DFT results

- GeSe (germanium(II) selenide), two-dimensional (2D) nanosheet: PBE unit cell dimension a 3.969 Å, lattice parameter b 4.273 Å, nearest-neighbor distance averaged over all atoms 2.542 Å, out-of-plane distance between the outermost atoms 2.609 Å, mean bond length at the Se site for 3-fold coordination 2.621 Å
- alpha-gallium sesquioxide (R-3c, No. 167): PBEsol unit cell dimension a 5.005 Å, lattice parameter c 13.45 Å, theoretical density 6.400 g/cm^3, nearest-neighbor distance averaged over all atoms 1.932 Å, mean bond length at the Ga site for 6-fold coordination 2.005 Å [experiment: a = 4.979, c = 13.429 Å (α (corundum type), 297 K, X-ray diffraction), density = 6.44 g/cm³ (α, X-ray density)]
- WMoC2 (P-3m1): PBE unit cell dimension a 2.917 Å, lattice parameter c 5.727 Å, theoretical density 11.95 g/cm^3, nearest-neighbor distance averaged over all atoms 2.209 Å, smallest interatomic separation 2.208 Å
- In (indium metal), (001)-cut slab, about 13 Å thick: PBE unit cell dimension a 3.815 Å, nearest-neighbor distance averaged over all atoms 3.264 Å, out-of-plane distance between the outermost atoms 11.14 Å
- GaAlSb2 (Cm, No. 8), Si substituting for Sb (Si_Sb) (site 1 of 8), 6.25% Si: r2SCAN unit cell dimension a 14.37 Å, lattice parameter b 4.324 Å, lattice parameter c 15.02 Å, mean dopant–neighbour distance over the 4 closest atoms 2.442 Å, relative variation of the volume per atom -1.680 %
- FePt2Ni (Pmm2, No. 25): PBEsol unit cell dimension a 2.694 Å, lattice parameter b 4.226 Å, lattice parameter c 4.665 Å, theoretical density 15.78 g/cm^3, nearest-neighbor distance averaged over all atoms 2.615 Å, mean bond length at the Pt site for 12-fold coordination 2.659 Å [experiment: FePt2Ni (ferronickelplatinum, P4/mmm): density = 15.39 g/cm³]
- BaLaAlO4 (I4mm): PBEsol unit cell dimension a 3.831 Å, lattice parameter c 12.71 Å
- SnSSe (P-3m1, No. 164), P substituting for Se (P_Se), under -0.8% of biaxial strain in the (0001) plane (on the ordered crystal's own axes), 1 in 8: PBE+D3(BJ) unit cell dimension a 3.725 Å, lattice parameter c 11.87 Å, mean dopant–neighbour distance over the 3 closest atoms 2.638 Å, relative variation of the volume per atom -0.258 %
- Cd5S3Se2 (Cm), Bi substituting for Se (site 2 of 2), 16.7% Bi: PBE unit cell dimension a 14.34 Å, lattice parameter b 4.211 Å, lattice parameter c 10.59 Å, mean dopant–neighbour distance over the 4 closest atoms 2.861 Å, relative variation of the volume per atom 1.799 %
- V2RhCoGe2 (Pmn21): PBEsol unit cell dimension a 3.716 Å, lattice parameter b 6.032 Å, lattice parameter c 7.098 Å, theoretical density 8.537 g/cm^3, nearest-neighbor distance averaged over all atoms 2.404 Å, smallest interatomic separation 2.333 Å
- L12 MnZn3 (Pm-3m): PBE (remark: not the ground state) unit cell dimension a 3.805 Å, theoretical density 7.569 g/cm^3, nearest-neighbor distance averaged over all atoms 2.690 Å, smallest interatomic separation 2.690 Å [experiment: a = 3.86 Å (diffraction)]
- HfTi4N5 (R-3m, No. 166): r2SCAN unit cell dimension a 3.044 Å, lattice parameter c 37.12 Å
- Zr2TiS3Se3 (R3, No. 146): PBE+D3(BJ) unit cell dimension a 6.247 Å, lattice parameter c 17.47 Å, theoretical density 4.754 g/cm^3, nearest-neighbor distance averaged over all atoms 2.508 Å, mean interlayer spacing ⟨d⟩ 5.823 Å
- CrTiN2 (P4/mmm, No. 123), Mn substituting for Cr (Mn_Cr), 1 in 8: PBEsol unit cell dimension a 2.939 Å, lattice parameter c 4.134 Å, mean dopant–neighbour distance over the 6 closest atoms 2.080 Å, relative variation of the volume per atom -0.092 %
- NiAl3 (nickel trialuminide) (P-6m2, No. 187), Cu substituting for Ni (Cu_Ni), 25% Cu: PBEsol unit cell dimension a 2.803 Å, lattice parameter c 8.429 Å, mean dopant–neighbour distance over the 6 closest atoms 2.498 Å, relative variation of the volume per atom 0.974 %
- GaAl3As2Sb2 (Pm, No. 6): PBEsol unit cell dimension a 7.233 Å, lattice parameter b 4.184 Å, lattice parameter c 7.252 Å, theoretical density 4.363 g/cm^3, nearest-neighbor distance averaged over all atoms 2.511 Å, lattice parameter β (conventional cell) 109.3 deg
- GaAlNAs (Pmm2, No. 25), C substituting for N (C_N), 12.5% C: PBE unit cell dimension a 3.458 Å, lattice parameter b 3.670 Å, lattice parameter c 5.239 Å, mean dopant–neighbour distance over the 4 closest atoms 2.025 Å, relative variation of the volume per atom 0.444 %
- kyanite (Al2SiO5), Ge substituting for Si (Ge_Si) (site 2 of 2), 1 in 4: r2SCAN unit cell dimension a 5.587 Å, lattice parameter b 7.160 Å, lattice parameter c 7.891 Å, mean dopant–neighbour distance over the 4 closest atoms 1.746 Å, relative variation of the volume per atom 1.382 %
- Ga3PAsSb (P3m1, No. 156): PBEsol unit cell dimension a 4.057 Å, lattice parameter c 9.966 Å, theoretical density 5.105 g/cm^3, nearest-neighbor distance averaged over all atoms 2.434 Å, smallest interatomic separation 2.363 Å
- α-strontium: PBE unit cell dimension a 6.026 Å, theoretical density 2.660 g/cm^3, nearest-neighbor distance averaged over all atoms 4.261 Å, mean bond length at the Sr site for 12-fold coordination 4.261 Å [experiment: a = 6.07 Å (fcc, 298 K), density = 2.6 g/cm³ (α (fcc))]
- TiOBr (titanium(III) oxybromide) (Pmmn, No. 59), Te substituting for Br (Te_Br), 12.5% Te: r2SCAN+rVV10 unit cell dimension a 3.384 Å, lattice parameter b 4.007 Å, lattice parameter c 8.166 Å, mean dopant–neighbour distance over the 2 closest atoms 2.627 Å, relative variation of the volume per atom 3.299 %
- GeSi7 (Pm, No. 6): PBEsol unit cell dimension a 6.362 Å, lattice parameter b 3.852 Å, lattice parameter c 6.665 Å
- Ga2TeS, two-dimensional (2D) nanosheet: PBEsol unit cell dimension a 3.829 Å, nearest-neighbor distance averaged over all atoms 2.470 Å, out-of-plane distance between the outermost atoms 4.800 Å, mean bond length at the S site for 3-fold coordination 2.418 Å
- W2ReO9 (P-3m1), Ta substituting for W, 25% Ta: PBEsol unit cell dimension a 5.386 Å, lattice parameter c 6.608 Å, mean dopant–neighbour distance over the 6 closest atoms 1.960 Å, relative variation of the volume per atom 1.297 %